First-principles data

Formula; Space group; Case; lab value; Functional; Remark; Result
tetragonal MnNaP; No. 129; -; ordered moment 3.63 μB (for Mn, at 15 K, by neutron diffraction); DFT-PBE; -; "density of electronic states g(E) within roughly 0.2 eV on either side of the Fermi level 0.515 states/eV per atom; degree of spin polarisation around EF -33.55 %; largest local spin magnetic moment μ_spin 1.415 Bohr magnetons"
EuHgO2; P6322; -; -; PBE+U; -; net spin moment 1.75 μ_B/atom
cubic FeAgK₂F₆; No. 225; +2% uniaxial strain parallel to [111]; -; DFT-PBE; not the ground state; net spin moment 0.50 μ_B/atom
Zr2CSn MAX phase; P63/mmc; -; -; DFT-PBE; -; V/N 18.1 A^3/atom
Cd2TiSnO6; R3; +1% biaxial strain in the (0001) plane; -; DFT-PBEsol; -; average electron effective mass 0.32 m0
GaAlNSb; R3m; -; -; PET-OMat-S (machine-learned potential); -; "elastic tensor component C11 115.8 GPa; elastic tensor component C12 54.66 GPa; elastic tensor component C13 45.91 GPa; elastic tensor component C33 75.21 GPa; elastic tensor component C44 -56.28 GPa"
SiZrO4; Cmmm; -; SiZrO4 (α, I41/amd): formation enthalpy -2031.2 kJ/mol (298 K); DFT-PBEsol; -; formation energy per atom -2.99 eV/atom
monoclinic Al₂Cd₂InScO₈; No. 6; P = 12 GPa; -; DFT-PBE; -; calculated minimum direct band gap 1.471 eV
trigonal AlGa₅P₄As₂; No. 156; -0.8% uniaxial strain parallel to [112̄0]; -; DFT-PBE; -; V/N 22.0 A^3/atom
orthorhombic WTiO₅; No. 38; biaxial ε∥ = +1.2%, (001) plane; -; DFT-PBE; -; V/N 13.5 A^3/atom
SrCd; Pm-3m; -; -; DFT (r2SCAN); without LO-TO splitting; highest optical phonon frequency at Γ 102 cm^-1
tetragonal SnSiO₄; No. 113; lattice parameters set to SnGeO₄ values; -; DFT-PBE; -; calculated band-gap energy 0.82 eV